Calculated properties

We ran RPBE on the (010) surface of Sc4AlN5 [Immm] (6.7 Å film) and found that its calculated smallest direct gap is 0.500 eV.
When a sheet of gamma-InSe [R3m] (1 layer) is calculated with PBE+D3, the calculated smallest direct gap is 1.717 eV. In the lab, bulk InSe (rhombohedral, R3m) shows a smallest direct gap of 1.35 eV.
When a freestanding sheet of hexagonal carborundum (SiC) [P6̄m2, #187] (1 layer) is calculated with r²SCAN, the calculated smallest direct gap is 2.963 eV. Measurements on bulk SiC (cubic, F-43m) find a smallest direct gap of 6.0 eV (300 K).
We ran HSE03 on tetragonal ordered Mg₀.₈Cd₀.₂S [I4̄m2, #119] and found that its calculated smallest direct gap is 3.591 eV.
We ran WC on a (001)-oriented surface of monoclinic yttrium orthoniobate (YNbO₄) [P2/c, #13] (7.9 Å film) and found that its calculated smallest direct gap is 3.660 eV. Experimentally, bulk YNbO4 (monoclinic fergusonite, C2/c) has a band gap of 4.55 eV (powder, UV-vis diffuse reflectance).
When 2H-CuInO2 [P63/mmc] is calculated with HSEsol, the calculated smallest direct gap is 2.367 eV.
We ran HSE06@PBE on a (112̄0)-oriented surface of hexagonal zinc(II) sulfide (7.7 Å film) and found that its calculated smallest direct gap is 3.752 eV. In experiments on bulk ZnS (P63mc), the band gap is 3.87 eV.
When monoclinic HfZrS₃Se [Cm, #8] is calculated with HSE06@PBE, the calculated smallest direct gap is 1.492 eV.
We ran HSE on a (010)-oriented film of strontium dichloride (SrCl₂) (about 13 Å thick) and found that its calculated smallest direct gap is 6.446 eV.
When a freestanding sheet of monoclinic BiSb₃Te₆ [Cm, #8] (2 layers) is calculated with PBE+D3(BJ), the calculated smallest direct gap is 0.452 eV. In experiments on bulk BiSb3Te6 (alloy, R-3m), the band gap is 0.17 eV (FTIR absorption edge).
We ran HSE06@PBE on orthorhombic Cd₂ZnS₂Se [Imm2, #44] and found that its calculated smallest direct gap is 1.753 eV.
We ran HSE03 on a (100)-oriented surface of tetragonal TiSnO₄ [I4̄m2, #119] (3.8 Å film) and found that its calculated smallest direct gap is 4.598 eV.
When a (112̄0)-oriented surface of trigonal In₂GaP₂Sb [P3m1, #156] (8.5 Å film) is calculated with WC, the calculated smallest direct gap is 0.898 eV.
When a freestanding sheet of monoclinic AlNbN₂Br₂ [Pm, #6] (2 layers) is calculated with WC, the calculated smallest direct gap is 1.911 eV.
When a (101̄1)-oriented surface of ilmenite lithium metaniobate (17.3 Å film) is calculated with HSE06@PBE, the calculated smallest direct gap is 5.604 eV. In experiments on bulk LiNbO3 (R3c), the smallest direct gap is 4.0 eV (single crystal, 298 K, direct transition).
When a (112̄0)-oriented surface of wurtzite magnesium telluride [P6₃mc, #186] (20.5 Å film) is calculated with HSE, the calculated smallest direct gap is 3.375 eV. Experiment gives bulk MgTe (β, wurtzite, P63mc) a band gap of 3.49 eV (direct).
We ran RPBE on a (100)-oriented surface of tetragonal GaAl₂SbAs₂ [I4̄m2, #119] (8.4 Å film) and found that its calculated smallest direct gap is 1.190 eV.
We ran SCAN on a sheet of MoSSe [P3m1] (2 layers) and found that its calculated smallest direct gap is 1.716 eV.
When a freestanding sheet of trigonal ordered Hf₀.₇₅Ti₀.₂₅S₂ [P3̄m1, #164] (3 layers) is calculated with HSE, the calculated smallest direct gap is 1.402 eV.
When a (112̄0)-oriented surface of trigonal ScCu₂AlO₄ [P3̄m1, #164] (4.5 Å film) is calculated with LDA, the calculated smallest direct gap is 1.552 eV.
We ran PBE+D3(BJ) on the (001) surface of MgO [Fm-3m] (8.5 Å film) and found that its calculated smallest direct gap is 3.544 eV. In the lab, bulk MgO (Fm-3m) shows a band gap of 7.8 eV.
When the (001) surface of CdAs [Pbca] (12.2 Å film) is calculated with GGA-PBE, the calculated smallest direct gap is 0.434 eV.
We ran SCAN on a (001)-oriented surface of tetragonal zirconium orthogermanate (ZrGeO₄) [I4₁/a, #88] (10.5 Å film) and found that its calculated smallest direct gap is 4.452 eV.
When a (112̄0)-oriented surface of trigonal ordered Cd₀.₅Hg₀.₅Se [P3m1, #156] (6.5 Å film) is calculated with GGA-PBEsol, the calculated smallest direct gap is 1.361 eV.